Task: estimate the DFT (PBEsol) result for the (110) surface plane of orthorhombic Ge1 Ni1 Pd1 Si1 in No. 25 (film thickness 4.7 Å).
Answer: work function Φ 4.77 eV

Task: estimate the DFT-LDA result for the (0001) surface plane of trigonal Co2 Mn1 in No. 164 (film thickness 5.9 Å) (remark: doubtful).
Answer: work function Φ 5.19 eV

Task: estimate the DFT (PBEsol) result for the (11-20) surface plane of hexagonal Ag1 Al1 in No. 187 (film thickness 10.2 Å).
Answer: work function Φ 4.10 eV

Task: estimate the r2SCAN meta-GGA result for the (001) surface of Pt2Mo-type VNi2 in Immm (15.0 Å film).
Answer: work function Φ 4.94 eV

Task: estimate the r2SCAN meta-GGA result for a neutral antimony vacancy (next to 6 Te) in a sheet of Sb2 Se1 Te2 (supercell of 35 atoms) (remark: doubtful).
Answer: work function Φ 5.58 eV

Task: estimate the PBE+D3(BJ) result for a two-dimensional (2D) nanosheet of rhombohedral Bi3 Se4 in No. 166 (2-layer).
Answer: work function Φ 4.57 eV

Task: estimate the DFT (PBEsol) result for the (11-20) surface plane of hexagonal N2 Nb1 Zr1 in No. 187 (film thickness 9.1 Å).
Answer: work function Φ 3.85 eV

Task: estimate the DFT (PBE) result for P substituting for S in a sheet of Ta4SeS (1 in 4) (remark: doubtful).
Answer: work function Φ 3.68 eV

Q: What does DFT (PBE) give for the (001) surface plane of orthorhombic Fe1 Sb2 in No. 58 (film thickness 6.2 Å) (remark: doubtful)?
A: The work function Φ is 4.00 eV.

Task: estimate the HSE03 result for a two-dimensional (2D) nanosheet of 3R graphite (C) (3-layer) (remark: doubtful).
Answer: work function Φ 4.33 eV
In the lab, C (graphene monolayer, P63/mmc) shows a work function of 4.65 eV (monolayer, ultraviolet photoemission spectroscopy).

Task: estimate the PBE+SOC result for the (0001) surface of Li5Sn2 in R-3m (13.2 Å film).
Answer: work function Φ 3.41 eV

Q: What does DFT (PBEsol) give for the (001) surface plane of tetragonal N3 Nb1 Ti2 in No. 139 (film thickness 6.5 Å)?
A: The work function Φ is 3.05 eV.